Crystal  Space group  System  Theory  Remark  Result  lab value
anatase (TiO₂)  -  -  PBE  -  calculated bandgap 2.16 eV  band gap 3.2 eV (anatase, bulk value)
SnSb₂Te₄  -  2D slab, biaxial strain ε∥ = +1.5%  PBE  -  EA 4.50 eV  -
Ga₃P₂Sb  P3m1  (0001) in-plane biaxial strain of -3%, no out-of-plane cell relaxation  PET-OMAD-S (machine-learned potential)  -  energy difference ΔE with respect to the unstrained lattice 21.89 meV atom⁻¹; mean in-plane normal stress in the tension-positive convention -5.470 GPa  -
CdGeP₂ chalcopyrite  -  uniaxial [100] strain of +1.5%, laterally clamped  PBEsol  -  calculated smallest valence-to-conduction band gap at the same k-point 0.697 eV  unstrained CdGeP2 (chalcopyrite, I-42d): band gap 1.72 eV
CuCrO₂  C2/m  +2.4% axial strain in the [001] direction  PBEsol  -  me* 0.90 mₑ  -
Sr₂InTaO₆  I4/m  -  PBEsol  -  atomic volume 13.4 A^3/atom  volume 13.68 Å³/atom (diffraction)
Ti₂PtS₄Se₂  P-3m1  -  LDA  -  atomic volume 18.3 A^3/atom  -
Sc₂TaNbO₈  P2  P2 ordered phase, 50% dissimilar pairs  WC  doubtful: it includes the strain energy of another functional's geometry  total energy with respect to the P2 configuration with 75% unlike-atom pairs 49.23 meV atom⁻¹  -
Mg₂Ni₃P  R-3m  uniaxial [0001] strain of +1.5%, laterally clamped  PBE  -  calculated bandgap 0.00 eV  -
GaAs  -  (110) in-plane biaxial strain of +2.4%, no out-of-plane cell relaxation  LDA  -  energy difference ΔE with respect to the unstrained lattice 13.88 meV atom⁻¹; mean in-plane normal stress in the tension-positive convention 3.919 GPa  -
ZrMoCN  P-3m1  -  PET-MAD-S 1.6 (machine-learned potential)  -  lowest q = 0 optical phonon frequency ν_opt (minus sign if imaginary) 100.1 cm⁻¹  -
SnSi₄Ge₅  I-4m2  -  GFN1-xTB (tight binding)  doubtful: the gap is so narrow that the bands may be inverted  hole eff. mass (directional harmonic avg.) 0.147 mₑ  -
tetragonal PbTiO₃  -  -  TPSS  doubtful: it includes the strain energy of another functional's geometry  ΔEf -2.36 eV/atom  formation enthalpy -1145.2 kJ/mol, or -2.3738 eV/atom (tetragonal, 298 K)
ScInN₂  P4/mmm  -  PBE  doubtful  static dielectric constant 76.5  -
MgZnO₂  R3m  -  AM05  -  me* 0.24 mₑ  -
HfGeO₄  P-4m2  -  PBEsol  -  lowest q = 0 optical phonon frequency ν_opt (minus sign if imaginary) -69.26 cm⁻¹  -
Ru₃AgS₃  P6₃/m  -  PET-MAD-S 1.6 (machine-learned potential)  -  bulk modulus B0 70 GPa  -
SnSiO₄  P2₁/c  uniaxial [100] strain of +2%, laterally clamped  PBEsol  -  calculated smallest valence-to-conduction band gap at the same k-point 1.820 eV  -
Pb₅Cl₂Br₈  P4/n  -  PBE  -  ΔEf -1.08 eV/atom  -
Ni3Tl2S2  R-3m  -3% biaxial strain in the (10-10) plane  PBEsol  -  calculated bandgap 0.00 eV  -
GaAl3B2N6  P3m1  -  PET-MAD-S 1.6 (machine-learned potential)  -  elastic modulus C44 119.3 GPa; ν (Hill average) 0.285; hardness (Vickers, empirical estimate) 17.75 GPa; vL (polycrystal) 10.00 km/s; shear sound speed (polycrystalline) 5.483 km/s; Debye characteristic temperature from elastic data 872.6 K  -
GeGa2Te4  R-3m  at 1.5 GPa  r2SCAN+D3(BJ)  -  cell length a 3.900 angstrom; cell parameter along the c axis 41.53 angstrom; mass per unit volume 6.580 g/cc; mean distance to the closest neighbouring atom 2.732 angstrom; minimum first-shell distance around Ge 2.810 angstrom; d_max from Ge to its first coordination shell 2.810 angstrom  -
Ta₄Nb₃C₇  R-3m  ε_biax = -1.5% in the (0001) plane  PBEsol  -  ε⊥ (normal to the (0001) plane) 1.144 %  -
Ge2BiSbTe5  R3m  -  optB88-vdW  -  ΔEf -0.14 eV/atom  -
MgZn₃O₄  Pmc2₁  Pmc21 ordered phase, 33% dissimilar pairs  SevenNet-0 (machine-learned potential)  -  ΔEf -1.77 eV/atom  -
L10 PtFe  -  -  PBEsol  not the ground state; doubtful: the run may have ended in a false, metastable or unconverged electronic or spin state  mass per unit volume 15.54 g/cc; mean distance to the closest neighbouring atom 2.649 angstrom; cell length a 2.703 angstrom; cell parameter along the c axis 3.668 angstrom; average Fe-site bond length (12 nearest neighbors) 2.667 angstrom  a = 2.724, c = 3.72 Å (diffraction); PtFe (tetraferroplatinum, P4/mmm): density 15.07 g/cm³
GeSi4C5  Cm  -1.5% uniaxial strain along [010]  PET-OMAD-S (machine-learned potential)  -  atomic volume 10.5 A^3/atom  -
ZnGeN2  P3m1  -  PBE  -  mass per unit volume 5.752 g/cc; mean distance to the closest neighbouring atom 1.899 angstrom; cell length a 3.214 angstrom; cell parameter along the c axis 5.358 angstrom; minimum nearest-neighbour distance for Zn 1.982 angstrom  -
MgCr₄S₈  R3m  -  r²SCAN  doubtful: it includes the strain energy of another functional's geometry  ΔEf -0.97 eV/atom  -
In₅NP₃As  Cm  -  GFN1-xTB (tight binding)  -  bulk modulus B0 62 GPa  -
B2NP  R3m  -  PBEsol  -  GH 184.2 GPa; E_VRH 433.1 GPa; elastic modulus C11 437.6 GPa; elastic modulus C12 100.6 GPa; elastic modulus C13 82.87 GPa; elastic modulus C33 612.5 GPa  -
NiCu  P-6m2  -  PBE  -  average band velocity magnitude at EF 3.497 10⁵ m/s  -